First-principles data

We ran vdW-DF-C09 on AlPSe4 (I-4, no. 82) and found that its Debye temperature from elastic wave velocities is 227.9 K.

When HfZr2N3 (P-3m1) is calculated with PBEsol, the frequency of the lowest Γ-point optical mode (negative values denote imaginary frequencies) is 124.4 cm-1, the phonon-limited basal-plane resistivity at 300 K is 12.11 uOhm cm, the phonon-limited electrical resistivity ρ_c at 300 K is 12.79 uOhm cm, the λ_ep is 0.679 and the mean free path of electrons at 300 K is 6.067 nm.

We ran PET-OMAD-S (machine-learned potential) on Hf2ZrC3 (P-3m1, no. 164) and found that its E_f is -0.98 eV atom⁻¹.

Experimentally, PbTe (Fm-3m) has a volume of 29.18 Å³/atom (diffraction). We ran PET-OMAD-S (machine-learned potential) on rock-salt PbTe and found that its average volume per atom is 33.4 A^3/atom.

When CaGaSiH (P3m1) (+3% biaxial strain in the (0001) plane, other dimensions held) is calculated with MACE-MPA-0 (machine-learned potential), the energy difference ΔE with respect to the unstrained lattice is 15.10 meV/atom and the avg. in-plane stress (+ = tension) is 4.396 GPa.

As measured, unstrained LaIrSi3 (I4mm) has a volume of 17.99 Å³/atom (diffraction). When LaIrSi3 (I4mm) (+2% biaxial strain in the (001) plane) is calculated with PBE, the average volume per atom is 18.7 A^3/atom.

We ran PBEsol on ScAlN2 (P4/nmm, no. 129) (+1.6% equibiaxial strain in (001)) and found that its average volume per atom is 10.1 A^3/atom.

When AlN is calculated with LDA, the hole effective mass m_h* harmonically averaged over directions is 0.667 m_0.